Computed values

O3 Ru1 Sr1 (I4/mcm), P = 1.5 GPa | r²SCAN | density of states within about 0.2 eV of the Fermi level 0.244 states/eV per atom | spin polarisation near the Fermi level -87.67 % | largest spin moment on one atom 1.426 μB [measured: O3 Ru1 Sr1 (Pnma) at ambient pressure: ordered moment 1.4 μB (for Ru, neutron powder diffraction)]
ZrO2 (Pca21), +1.5% biaxial strain in the (010) plane | revTPSS (remark: doubtful) | mean electron mass 1.30 electron masses
In4 Ir2 Mn1 (R-3m) | vdW-DF-cx (remark: not the ground state) | net moment 0.48 μB per atom
Ru3 Te2 (R32) | PET-OMat-S (machine-learned potential) | energy of formation 0.35 eV per atom
Cd3 O4 Zn1 (Cmmm) | HSE | calculated smallest direct gap 0.889 eV [measured: Cd3 O4 Zn1 (alloy, Fm-3m): optical gap 2.8 eV]
Au1 Ba2 Ir1 (R3m), ε_biax = -2.4% in the (0001) plane | r²SCAN | mean Fermi velocity 2.489 10⁵ m/s | mean in-plane stress, positive in tension -2.562 GPa
Cu2 O7 P2 (P21/c) | r²SCAN | lattice constant a 4.557 Å | lattice constant b 9.940 Å | lattice constant c 5.381 Å | density 4.210 g/cm³ | mean distance to the nearest neighbour 1.596 Å | β of the conventional cell 103.0 ° [measured: Cu2 O7 P2 (C2/c): density 4.15 g/cm³]
Hf1 Rh1 (Pmma) | PET-OMAD-S (machine-learned potential) (remark: doubtful: it relaxed to a cell whose proportions differ from the given one's by over 8%) | bulk modulus 180 GPa
Bi2 In4 S1 Se1 (I-4m2) | r2SCAN+D3(BJ) | energy of formation -0.31 eV per atom
Ge2 In4 La3 (C2/m) | PET-OMAD-S (machine-learned potential) | volume 27.1 Å³ per atom
Sr2ZrTaO6 (Fm-3m) | vdW-DF3-opt2 | density of states within about 0.2 eV of the Fermi level 0.193 states/eV per atom
Ge2 Pt1 Sr1 (R-3m) | MACE-MPA-0 (machine-learned potential) | elastic constant C44 32.34 GPa | Poisson's ratio (Hill average) 0.343 | longitudinal speed of sound in a polycrystal 3.531 km/s | transverse speed of sound in a polycrystal 1.726 km/s | elastic Debye temperature 205.1 K
Ge6 H22 N2 O6 P2 (P21/c) | MACE-MPA-0+D3(BJ) (machine-learned potential) | volume 12.3 Å³ per atom
TaCoSi (Pnma) | GGA-PBEsol | bulk modulus 251 GPa
Al1 In1 P1 Sb1 (Pm) | MACE-MPA-0 (machine-learned potential) (remark: without LO-TO splitting) | top optical phonon 402 cm⁻¹
N1 O2 Zr6 (P-31m) | GGA-PBEsol | energy of formation -1.68 eV per atom
Ag2 Si2 Y1 (I4/mmm) | SCAN+rVV10 | energy of formation -0.46 eV per atom
Cr1 O12 W3 (I4mm) | SevenNet-l3i5 (machine-learned potential) | volume 14.0 Å³ per atom
Bi1 Y1 (Pm-3m) | DFT-LDA | density of states within about 0.2 eV of the Fermi level 1.085 states/eV per atom
Br1 H3 Pb2 (P-3m1) | v2-sregTM | calculated band gap 0.00 eV
Cd1 Te2 Zn1 (P-4m2) | HSE | lattice constant a 4.478 Å | lattice constant c 6.390 Å | density 5.612 g/cm³ | mean distance to the nearest neighbour 2.717 Å | shortest distance from Cd to its first shell of neighbours 2.823 Å | longest distance from Cd to its first shell of neighbours 2.823 Å
GeO2 (C2/m) | GGA-PBEsol | volume 21.5 Å³ per atom [measured: GeO2 (P42/mnm): volume 9.21 Å³/atom (diffraction)]
Mg2 Sc1 Ta2 (I4/mmm) | r²SCAN | density of states within about 0.2 eV of the Fermi level 0.676 states/eV per atom
C1 Cl3 F1 (Pnma), P = 6 GPa | HSE06+D3 | calculated smallest direct gap 6.645 eV